Crystal	Symmetry	System	Functional	Remark	Result	observed
CeSnGe	Cmcm	-	PBEsol	-	shear modulus 43 GPa; Young's modulus 108 GPa	-
MgNiSb2O7 (0 1 1)	P-1, #2	on: cation	r2SCAN+U	-	Ead of CO on a metal(loid) cation -0.66 eV; Ead of H2O on a metal(loid) cation -1.51 eV; CO adsorption energy minus H2O adsorption energy on a metal/metalloid cation 0.85 eV	-
Cs2S3O10	C2/c, #15	-	r2SCAN+rVV10	-	formation energy from the elements -1.69 eV/atom	-
Mg5Zn2AlSbTe7	Pmm2	carriers: holes	HSE06 with spin-orbit coupling where it matters, at 300 K	-	hole density-of-states effective mass (HSE06) 0.72 m₀	-
chromium titanium oxide Cr2Ti2O7	P-1, #2	-	r2SCAN+U	-	computed energy band gap 2.20 eV	-
La-Th-Ru compound LaTh3Ru4	P21/m, #11	no spin	r2SCAN	-	computed energy band gap 0.00 eV	-
Ti-Ta-Ru compound Ti6TaRu7	R-3, #148	(21-34) surface plane	r2SCAN	-	surface formation energy 2.93 J/m^2	-
copper oxide Cu2O	P21/m, #11	-	r2SCAN+U+rVV10	-	atomic volume 12.7 Å^3/atom	Cu2O (Pn-3m): volume 12.97 Å³/atom (diffraction)
neodymium thulium sulfide NdTm3S6	P21/m, #11	(3 0 -1) surface plane	r2SCAN	-	surface formation energy 0.64 J/m^2	-
NiPt2Sn6	P4bm	(112) surface	RPBE	-	energy of carbon adsorption with the revised Perdew–Burke–Ernzerhof (RPBE) functional 3.80 eV; CH3 adsorption energy (RPBE) 0.78 eV; ΔE_C* − ΔE_CH3* from RPBE 3.02 eV	-
calcium tin niobium fluoride Ca7SnNb8F48	P1, #1	-	r2SCAN	-	formation energy from the elements -3.53 eV/atom	-
Lu2Mg3O6	Fddd	ion: Cu, by: interstitial, directions: 1	a search for hops corrected in HSE06 (with a learned potential, which alone relaxed some or all structures)	-	HSE06 migration barrier of interstitial Cu along the lowest-energy path 4.36 eV	-
ZnBeGeSiN4	Pmc21, #26	-	HSE06	-	magnetic moment 0.00 Bohr magnetons per atom	-
Mn-Ni-Sn compound MnNi2Sn2	P-3m1, #164	-	r2SCAN	-	bulk modulus B 117 GPa	-
TiSi2N4	P21/m, #11	-	r2SCAN	-	shear modulus 64 GPa; Young's modulus 172 GPa	-
YPt	P63/mmc	-	PBEsol	-	shear modulus 38 GPa; Young's modulus 102 GPa	-
Ti-W compound TiW7	P4/mmm, #123	(1 1 1) surface plane	r2SCAN	-	workfunction 4.15 eV	-
sodium zinc nickel oxide Na2ZnNiO4	P2/c, #13	-	r2SCAN	-	atomic volume 10.0 Å^3/atom	-
alpha-ThP2O7	-	-	r2SCAN	-	atomic volume 18.1 Å^3/atom	-
beta-NaFeO2-type LiGaSe2	-	-	evGW0 from r2SCAN	-	minimum direct band gap (evGW0) 4.02 eV	band gap 3.57 eV
Ba2Ca3B2C3N4	Fmmm, #69	-	r2SCAN	-	magnetic moment 0.00 Bohr magnetons per atom	-
potassium rhodium telluride KRh14Te2	P4/mmm, #123	-	r2SCAN+rVV10	-	bulk modulus B 112 GPa	-
KAlSi3O8	P-1	-	PBEsol	-	ρ 2.53 g/cm3; energy relative to the most stable decomposition products -16 meV atom⁻¹	density 2.57 g/cm³ (triclinic (amazonstone))
cesium thorium iridium germanide CsThIr4Ge4	P4/mmm, #123	-	r2SCAN	the magnetic order is undecided	magnetic moment 0.07 Bohr magnetons per atom	-